DFT results

Formula  Symmetry  Case  Theory  Remark  Result  expt.
IrTaNbO7  Pna21  -  r2SCAN+rVV10  -  net magnetic moment 0.0 μB/atom  -
Mn<sub>6</sub>N  #12  -  PBEsol+DMFT at 600 K with a fixed double counting  -  magnetic ions' share of the states at the poorer edge of the gap by DMFT, taken as 0 if there is no gap or a wide band sets it 0.00 %  -
CuCoInO<sub>4</sub>  #8  -  r2SCAN+U  -  net magnetic moment 0.0 μB/atom  -
MgBeSe<sub>2</sub>  #113  -  r2SCAN+rVV10  -  density 4.23 g/cm³; energy above competing phases 40 meV/atom; cohesive energy 3.94 eV/atom  -
TiFe2Ni4Zn2Al3  P-3m1  -  PBEsol  -  formation energy -0.4 eV/atom  -
SrPbAs<sub>2</sub>  #122  -  r2SCAN+rVV10  -  formation energy -0.5 eV/atom  -
FeAl<sub>3</sub>  #123  -  r²SCAN  -  volume 14 Å³/atom  -
CuHgO<sub>2</sub>  #14  -  r2SCAN+U  -  theoretical least direct gap 1.72 eV  -
Sc<sub>2</sub>RhIr<sub>4</sub>AlB<sub>2</sub>  #127  -  r²SCAN  -  density 12.73 g/cm³; energy above competing phases -4 meV/atom; cohesive energy 6.81 eV/atom; states at Fermi level 0.15 per eV per atom  -
KAl2IrO6  P312  -  r2SCAN+rVV10  the magnetic order is undecided  largest atomic moment 0.86 μB; magnetisation 0.17 T; lead of parallel spins over the best other order 1 meV per magnetic atom  -
LaTa2NbN6  Cm  -  r²SCAN  -  density 8.51 g/cm³; energy above competing phases 7 meV/atom; cohesive energy 6.84 eV/atom  -
B20 CoSi(110) surface  #198  no spin  r²SCAN  -  surface energy 2.2 J/m2  -
Ti<sub>2</sub>NbAl  #225  -  r²SCAN  -  bulk modulus 128 GPa  -
LiNiPO<sub>4</sub>  #9  -  r2SCAN+U  -  largest atomic moment 1.69 μB; magnetisation 0.00 T; lead of parallel spins over the best other order -4.7 meV per magnetic atom  LiNiPO4 (olivine, Pnma): ordered moment 2.2 μB (for Ni)
Ni2TaSi  P63mc  -  r²SCAN  -  volume 12 Å³/atom  -
ZnNbN  P3m1  no spin  r²SCAN  -  volume 13 Å³/atom  -
Ta<sub>7</sub>B<sub>2</sub>  #119  -  r²SCAN  -  formation energy -0.4 eV/atom  -
YBiO  #129  -  r2SCAN+rVV10  -  volume 22 Å³/atom  -
Co<sub>3</sub>B<sub>2</sub>  #127  -  r²SCAN  -  net magnetic moment 0.8 μB/atom  -
CoAlB  Pmmn  -  r²SCAN  -  density 5.63 g/cm³; energy above competing phases 85 meV/atom; cohesive energy 5.11 eV/atom; states at Fermi level 0.43 per eV per atom  -
Mn3Co4Ga  I4/mmm  -  r²SCAN  -  volume 11 Å³/atom  -
NiW2O6  P1  -  r2SCAN+U  -  density 8.25 g/cm³; energy above competing phases 129 meV/atom  -
ScNi<sub>2</sub>Al<sub>2</sub>Si  #63  -  r²SCAN  -  density 4.70 g/cm³; energy above competing phases 72 meV/atom; cohesive energy 4.88 eV/atom; states at Fermi level 0.48 per eV per atom  -
InNbO<sub>3</sub>  #61  -  r²SCAN  -  density 5.60 g/cm³; energy above competing phases 23 meV/atom; cohesive energy 5.80 eV/atom  -